{"compound": "tin", "system": "(110) thin film, thickness: approx. 12 Å", "method": "LDA", "density of states within about 0.2 eV of the Fermi energy [states/eV per atom]": 0.575}
{"compound": "silica", "system": "(001) thin film, ~9 Å thick, outermost O replaced by S", "method": "HSE06@PBE", "theoretical min. direct gap [eV]": 4.240}
{"compound": "manganese selenide", "system": "(001) thin film, ~8 Å thick, outermost Mn replaced by Zn", "method": "PBEsol", "⟨d_NN⟩ [Å]": 2.594, "out-of-plane distance between the outermost atoms [Å]": 5.327, "first-neighbor distance from a substitutional site to the film's host atoms [Å]": 2.568}
{"compound": "germanium", "method": "PBE", "ν_VRH": 0.200, "longitudinal acoustic velocity (polycrystalline average) [km s⁻¹]": 4.864, "aggregate shear-wave velocity V_S [km s⁻¹]": 2.978, "Debye temperature Θ_D from the average sound velocity [K]": 339.0, "experiment": "Poisson's ratio = 0.278 (close to -s12/s11, cube-axis value), longitudinal speed of sound = 5.18 km/s (293 K), transverse speed of sound = 3.2 km/s (cubic), Debye temperature = 370 K (diamond structure, approximate value)"}
{"compound": "PdPtNi2Ge2Si2", "space_group": "Pm", "method": "PET-OMat-S (machine-learned potential)", "average volume per atom [Å3/atom]": 14.5}
{"compound": "Cd3HgSe4", "space_group": "P-43m", "system": "neutral Cd vacancy, 32-atom cell, from the pure elements", "method": "PET-OMAD-S (machine-learned potential)", "formation enthalpy [eV]": 3.02}
{"compound": "InGaO3", "space_group": "R-3", "method": "PBEsol", "lattice parameter a [Å]": 5.233, "c lattice constant [Å]": 14.07, "mass per unit volume [g cm⁻³]": 6.943, "⟨d_NN⟩ [Å]": 1.986, "separation of the closest pair of atoms [Å]": 1.958}
{"compound": "ThCr2Si2-type BaPd2As2", "system": "(100) surface, d_slab = 6.7 Å", "method": "PBEsol", "γ_surf [J m-2]": 0.84}
{"compound": "ordered Ge0.5Si2.5N4", "space_group": "Pm", "system": "neutral N_i, 28-atom supercell, elemental reference states", "method": "MACE-MPA-0+D3(BJ) (machine-learned potential)", "formation enthalpy [eV]": 4.34}
{"compound": "magnesium germanium nitride", "space_group": "R-3m", "method": "r²SCAN", "theoretical max. energy gap near E_F [eV]": 3.066, "theoretical E_gap (HOMO-LUMO) [eV]": 3.066, "experiment": "MgGeN2 (Pna21): band gap = 4.28 eV (film, optical transmittance)"}
{"compound": "L1₁-ordered PtCu", "system": "(11-20) surface, d_slab = 6.8 Å", "method": "PET-MAD-S 1.6 (machine-learned potential)", "γ_surf [J m-2]": 2.19}
{"compound": "rock-salt aluminum arsenide", "method": "r²SCAN", "remark": "doubtful", "density of states within about 0.4 eV of the Fermi energy [states/eV per atom]": 0.285}
{"compound": "CoNiCu", "space_group": "P3m1", "system": "(11-20) surface, d_slab = 6.2 Å", "method": "RPBE", "density of states within about 0.2 eV of the Fermi energy [states/eV per atom]": 1.083, "spin polarization near the Fermi level [%]": -70.17, "largest atomic spin magnetic moment [μB]": 1.890}
{"compound": "iron arsenic sulfide", "space_group": "P2_1/c", "system": "(010) surface, d_slab = 5.6 Å", "method": "r²SCAN", "remark": "doubtful", "ionization potential [eV]": 5.13}
{"compound": "InGa5N6", "space_group": "P3m1", "system": "C_N (site 2 of 6), C doping level: 16.7%", "method": "LDA", "remark": "doubtful", "total spin moment m_s of the cell [μB]": 0.061, "largest atomic spin magnetic moment [μB]": 0.026}
{"compound": "BiSb3Se3Te3", "space_group": "Cm", "method": "r2SCAN+D3(BJ)", "mass per unit volume [g cm⁻³]": 6.522, "⟨d_NN⟩ [Å]": 2.884, "lattice parameter a [Å]": 20.17, "b [Å]": 4.186, "c lattice constant [Å]": 7.249, "∠(a, c) of the conventional cell [degrees]": 96.63}